DFT results

[r2SCAN+rVV10] tetragonal ZnSnAs2 (zinc tin arsenide) in P-42c: volume = 24.9 Å³/atom; vs expt.: ZnSnAs2 (I-42d): volume 25.04 Å³/atom (diffraction)
[PBE0] triclinic Ti3Zn2O8 in P-1: volume = 10.6 Å³/atom
[optB86b-vdW] CsBa2Ir in Cmcm: volume = 47.8 Å³/atom
[r²SCAN] Cs4Al2O4(O2) in P-1: volume = 21.6 Å³/atom
[r²SCAN] tetragonal PbWO4 (PWO) in I41/amd: volume = 17.3 Å³/atom; vs expt.: PbWO4 (I41/a): volume 14.81 Å³/atom (290 K, diffraction)
[r²SCAN] Hf2ZrGeO8 in I-42m: volume = 10.9 Å³/atom
[r2SCAN+rVV10] rhombohedral LiGeTe2 in R-3m: volume = 24.5 Å³/atom
[PBEsol] Zr2Nb2In in P4/nmm: volume = 20.1 Å³/atom
[r²SCAN] IrB in P-6m2: volume = 10.8 Å³/atom
[HSE06] monoclinic GaLi2GeO3N in P21: volume = 10.9 Å³/atom
[r²SCAN] trigonal Mo2Ta in P-3m1: volume = 16.3 Å³/atom
[r²SCAN] orthorhombic WSi2 (tungsten disilicide) in Cccm, no spin: volume = 13.4 Å³/atom; vs expt.: WSi2 (I4/mmm): volume 13.48 Å³/atom (diffraction)